## Al (Fm-3m)
PBEsol results
density of states within about 0.2 eV of the Fermi energy: 0.391 states/eV per atom
mean magnitude of the group velocity on the Fermi surface: 14.93 10⁵ m/s
polycrystalline shear modulus in the Voigt-Reuss-Hill approximation: 34.78 GPa
VRH Young's modulus: 91.59 GPa
C11: 122.3 GPa
C12: 63.61 GPa
experiment: shear modulus 25 GPa, Young's modulus 70 GPa (thin rod), C11 108 GPa (fcc, single crystal, 298 K), C12 60.4 GPa (at room temperature, on a single crystal)

## AlTi2C MAX phase (P6_3/mmc), +1.5% (0001) biaxial strain
LDA results
density of states within about 0.2 eV of the Fermi energy: 0.329 states/eV per atom

## Ni2Ta (I4/mmm), uniaxial [110] strain of +2%, laterally clamped
PBEsol results
density of states within about 0.2 eV of the Fermi energy: 0.437 states/eV per atom
mean magnitude of the group velocity on the Fermi surface: 4.176 10⁵ m/s
direction-averaged Drude plasma frequency: 4.206 eV
ρ × λ (directional average): 13.08 10⁻¹⁶ Ω m²
strain energy E_s: 6.497 meV per atom
axial stress under uniaxial loading (tensile positive): 7.905 GPa

## vanadium monoboride (Cmcm), with the lattice vectors of NiB
r2SCAN results
density of states within about 0.2 eV of the Fermi energy: 0.233 states/eV per atom
mean magnitude of the group velocity on the Fermi surface: 3.898 10⁵ m/s
direction-averaged Drude plasma frequency: 4.000 eV
ρ × λ (directional average): 14.68 10⁻¹⁶ Ω m²

## ZnLa (Pm-3m)
rSCAN results
density of states within about 0.2 eV of the Fermi energy: 0.922 states/eV per atom
mean magnitude of the group velocity on the Fermi surface: 4.494 10⁵ m/s

## beta-molybdenum diboride, +0.5% (0001) biaxial strain
PBE results
density of states within about 0.2 eV of the Fermi energy: 0.310 states/eV per atom

## 3C-silver, P = 15 GPa
PBE results
density of states within about 0.2 eV of the Fermi energy: 0.243 states/eV per atom
mean magnitude of the group velocity on the Fermi surface: 14.81 10⁵ m/s

## WRuN (P4/nmm), with the lattice vectors of ZrWN
LDA results
density of states within about 0.2 eV of the Fermi energy: 0.911 states/eV per atom

## HfSiTe (P4/nmm)
LDA results
density of states within about 0.2 eV of the Fermi energy: 0.167 states/eV per atom

## InGa2ScN4 (Cmmm)
r2SCAN+rVV10 results
density of states within about 0.2 eV of the Fermi energy: 0.068 states/eV per atom

## AlCuTi (P3m1), with the lattice vectors of NiCuAl
LDA results
density of states within about 0.2 eV of the Fermi energy: 0.494 states/eV per atom
mean magnitude of the group velocity on the Fermi surface: 2.445 10⁵ m/s

## HfNbCN (P4/mmm)
PBE+SOC results
density of states within about 0.2 eV of the Fermi energy: 0.355 states/eV per atom
mean magnitude of the group velocity on the Fermi surface: 7.926 10⁵ m/s

## B2 MoTa
r2SCAN results
density of states within about 0.2 eV of the Fermi energy: 0.615 states/eV per atom
mean magnitude of the group velocity on the Fermi surface: 7.631 10⁵ m/s
direction-averaged Drude plasma frequency: 8.019 eV
ρ × λ (directional average): 6.955 10⁻¹⁶ Ω m²

## titanium disulfide (I4_1/amd)
revTPSS results
remark: doubtful
density of states within about 0.2 eV of the Fermi energy: 0.184 states/eV per atom

## TiCuAl4 (I4/mmm)
rSCAN results
density of states within about 0.2 eV of the Fermi energy: 0.816 states/eV per atom

## C15 V2Ta, P = 4 GPa
PBEsol results
density of states within about 0.2 eV of the Fermi energy: 1.273 states/eV per atom
direction-averaged Drude plasma frequency: 3.542 eV
ρ × λ (directional average): 8.597 10⁻¹⁶ Ω m²